DFT results

According to LAK on r²SCAN geometries, a Ga atom (bonded to 4 O; 3.25 Å from the defect) at interstitial H (charge -1; as H on metal; nearest metals In at 1.7 Å, Zn at 2.8 Å, In at 3.1 Å, Ga at 3.2 Å and Ga at 3.2 Å) in amorphous multicomponent oxide with In, Ga and Zn cations in a mole ratio of 3:2:1 (remark: such values missed their lab check; a learned potential made the glass; usually not the lowest form at this charge) has a gallium-71 quadrupolar coupling C_Q of -10.1 MHz. According to HSE, Cu-for-Sn substitution in a freestanding 1T-phase SnS2 monolayer (remark: such sites, shapes and spins missed their lab check) has a minimum Cu–S distance for defect charge 0 of 2.34 Å, a q_Bader(Cu), charge state 0 of 0.75 e, a minimum Cu–S distance for defect charge -1 of 2.46 Å, a q_Bader(Cu), charge state -1 of 0.81 e, a μ_spin, net, at charge -2 of 1 μ_B and a minimum Cu–S distance for defect charge -2 of 2.42 Å. In the lab, undoped TiSi2 (Fddd) shows a band gap of 0 eV (a metal, no gap). At the PBEsol on rescaled r²SCAN geometries level, a free-standing [010] NW (diameter 0.57 nm) of titanium disilicide (Fddd, orthorhombic) (bulk lattice parameters ordered a < b < c, periodic unit Ti5Si10 with 15 atoms) (remark: partly reconstructed from the ideal cut) shows a theoretical band gap of 0.23 eV. At the a mean-field microkinetic model on r²SCAN+rVV10//rev-vdW-DF2 (worse than guessing on published processes) level, thermal ALD of PtSi on Si-terminated PtSi(011) (b < a < c setting) using Pt(PF3)4 followed by SiH3CH3 (doses: 10 Pa for 2 s then 100 Pa for 10 s, with 5 s purges) (remark: this model missed its lab check; growth from the precursor alone may be false; saturation is unsure, as dense layers rebuild the surface; no growth of PtSi, with solid C favoured; that may be false, as this functional puts deposition too far uphill) shows a net growth per cycle (GPC) of Pt at 400 °C of 0.0073 atoms/nm² and a net growth per cycle (GPC) of Si at 400 °C of 0.0073 atoms/nm². At the harmonic transition-state theory on optB88-vdW//rev-vdW-DF2 level, surface decomposition of CH2NH* to CH2N* + H* on the Si termination of Mo5Si3(110) (remark: the same calculation in rev-vdW-DF2 missed its lab check on barriers) shows a log10 kf(200 °C) in s⁻¹ of -1.4, a log10 kf(300 °C) in s⁻¹ of 1.2, a log10 kf(400 °C) in s⁻¹ of 3.1, a log10(k_rev/s⁻¹) at 300 °C, per site at unit coverages of -0.8 and a common logarithm of the reaction probability per molecule striking the surface from the gas at 300 °C of 0.0. At the DFT-LDA level, t-phase ZrO2 (P42/nmc) doped with 3.12% Al (cation-site basis) and 1.56% F (anion-site basis) (relaxed lattice parameters and positions (zero stress), one Zr31AlO63F SQS, no configurational averaging) (remark: the same calculation in r2SCAN+rVV10 missed its lab check) shows a ΔE vs. Pca2_1 of 0.5 meV per formula unit. According to transition-state theory on HSE06-D3(BJ)//r²SCAN+rVV10, the reaction PH3(g) + CH3* → PH2* + CH4(g) (exchange with a surface group; the molecule's H atom bonds to the surface group's C atom, and the rest of the molecule stays on the surface) at a surface Ga atom on otherwise adsorbate-free GaAs(110) surface (H adsorbed on a neighbouring As atom, 1.35 nm² slab cell) (remark: not checked against measurements) has a log10 of the number of barrier crossings per second per free site from the gas at 1 Torr, 400 °C of 0.2, a log10 of the number of barrier crossings per second per free site from the gas at 1 Torr, 550 °C of 0.6, a log10 of the number of barrier crossings per second per free site from the gas at 1 Torr, 700 °C of 0.8, a log10 k (s⁻¹) for barrier crossing from the adsorbed state, 400 °C of 3.2, a log10 k (s⁻¹) for barrier crossing from the adsorbed state, 550 °C of 4.8 and a log10 k (s⁻¹) for barrier crossing from the adsorbed state, 700 °C of 5.9. At the r²SCAN level, the (01-12) silicon carbide surface (P63mc, hexagonal) (polytype 4H, slab thickness 16.5 Å, relaxed with 1×1 periodicity, one plane's atoms split between the two cleavage faces, both C-terminated, Si at a depth of 0.40 Å from the outermost atom of one face) (remark: may depend on the slab's thickness) shows an outward displacement from the ideal bulk position of 0.07 Å, a lateral displacement relative to the bulk-terminated position of 0.07 Å, a Bader charge of 2.46 e, a shortest silicon-carbon distance of 1.769 Å and an on-site magnetic moment m of 0.00 μ_B. At the r²SCAN+rVV10 level, a short-circuited Al(111)/wurtzite Al0.67Sc0.33N(0001)/Al(111) capacitor (16 cation planes thick, ordered alloy with zigzag chains of the rarer cation, fcc Al strained to fit the film, abrupt single-domain model, at the interface that the polarization points away from) (remark: not checked against measurements; an electrode reconstructed) shows an areal density of contacts between nitrogen in the film and aluminum in the electrode of 10.9 per nm², a shortest contact distance between film N and electrode Al atoms of 1.92 Å, a mean contact distance between the film's nitrogen and the electrode's aluminum atoms of 1.94 Å, an areal density of contacts between scandium in the film and aluminum in the electrode of 14.5 per nm², a shortest contact distance between film Sc and electrode Al atoms of 2.96 Å and a mean contact distance between the film's scandium and the electrode's aluminum atoms of 3.24 Å. At the r²SCAN level, Al substituting for Ni at the Σ5 (210)[001] symmetric tilt grain boundary in fluorite NiSi2 (substituting for Ni 1.9 Å from the boundary plane, one solute atom per 1.30 nm²) (remark: not checked against measurements) shows an E_seg relative to a substitutional site in bulk NiSi2 (negative if bound) of -0.08 eV. According to r²SCAN + T-matrix and Boltzmann transport, O_Si in silicon (charge state 0, optimized geometry with off-center O, similar to an interstitial-vacancy complex) (remark: this method missed its lab check) has a κL at 300 K with 1 × 10¹⁷ defects/cm³ of 164 W/m·K, a lattice thermal conductivity at 300 K for a defect concentration of 1 × 10¹⁸ cm⁻³ of 155 W/m·K, a phonon contribution to the thermal conductivity at 300 K with 1 × 10¹⁹ defects per cm³ of 117 W/m·K and a 300 K lattice thermal conductivity at a defect density of 1E20 cm-3 of 51.4 W/m·K. At the ωB97M-V//r²SCAN+rVV10 level, SiMe3(NHSiMe3) adsorbed on α-quartz SiO2(0001) with 9.7 geminal silanols per nm² (non-dissociative adsorption, θ = 0.70 nm⁻²) (remark: the same calculation in r2SCAN+rVV10 missed its lab check) shows an adsorption energy (negative if bound) of -0.73 eV. At the ωB97M-V/SMD//B3LYP-D4 level, the first transition state in the aqueous cleavage of the Si-O bond of Si(CH3)(OH)2-OH (a cluster model of a low-k organosilicate) by HF with H3O⁺ (3 further explicit waters, etchant at 1 mol/L, its parts already together, associative path; at this point: Si-F forms and 3 H transfers) shows a Si–O(leaving group) Wiberg bond index of 0.70, an IAO charge on the central Si atom of 1.81 e, an IAO charge on the leaving O of -0.88 e and a Si-F Wiberg bond order (forming bond) of 0.22. According to r²SCAN+rVV10, Si-doped t-HfO2 (P42/nmc, 6.25% Si on cation sites) (coherent with the (001) plane of the polar phase at +3% biaxial strain, in its own most stable orientation, one SQS supercell (Hf30Si2O64)) (remark: the tetragonal cell is distorted, and is tetragonal only on average) has a mean BEC of Si of 3.92 e, a mean BEC of Hf of 5.06 e and a mean BEC of O of -2.49 e. According to B2GP-PLYP-D3(BJ)//ωB97X-D3(BJ), the Cl-loss channel forming Sb(CF3)Cl⁻ in DEA to gaseous Sb(CF3)Cl2 (remark: not checked against measurements) has a minimum energy thermochemically required for the reaction at 0 K of 1.18 eV. According to LAK on r²SCAN geometries, a Zn atom (bonded to 4 O; 3.08 Å from the defect) at an O vacancy (charge 0; the missing O was bonded to 1 In and 3 Zn; nearest metals Zn at 1.6 Å, In at 1.6 Å, Zn at 2.3 Å, Zn at 3.0 Å and Zn at 3.1 Å) in amorphous InGaZnO4 of low density (4.75 g/cm³) (remark: such values missed their lab check; a learned potential made the glass; includes a lasting rearrangement of the glass) has a ⁶⁷Zn NQCC (C_Q) of 8.2 MHz.